First-principles data

Q: What does GGA-PBEsol give for FeVO4 (Cmmm) (remark: doubtful)?
A: The average volume per atom is 9 Å3/atom.
In experiments on FeVO4 (Cmcm), the volume is 11.86 Å³/atom (diffraction).

Task: estimate the HSE06+D3 result for C6N6O3 (P21, No. 4) (at 6 GPa) (remark: doubtful: it relaxed to a cell whose proportions differ from the given one's by over 8%).
Answer: calculated band gap Eg 3.5 eV

Q: What does AM05 give for ZrNi2In5 (I4/mmm) (remark: doubtful: it includes the strain energy of another functional's geometry)?
A: The formation energy from the elements is -0.2 eV/atom.

Q: What does evGW@r2SCAN give for GeSiCSn (I212121, No. 24) (+2% axial strain along [010] at fixed cross-section)?
A: The calculated direct gap Eg,dir is 1.364 eV.

Task: estimate the HSE result for In2MnHf2S6 (C2/m, No. 12).
Answer: calculated band gap Eg 0.9 eV

Task: estimate the PET-OMAD-S+D3(BJ) (machine-learned potential) result for C12H12N2Te2 (P-1).
Answer: average volume per atom 11 Å3/atom
Experimentally, it has a volume of 11.63 Å³/atom (93 K, diffraction).

Task: estimate the r²SCAN result for YScAlIn3Te6 (C2, No. 5) (C2 chemical order, 40% hetero-pairs).
Answer: average DOS within approximately ±0.4 eV of the Fermi level 0.191 states/eV per atom

Q: What does DFT-LDA give for Y2Ni3MnGe4 (P-4m2, No. 115) (remark: doubtful: it includes the strain energy of another functional's geometry)?
A: The formation energy from the elements is -0.7 eV/atom.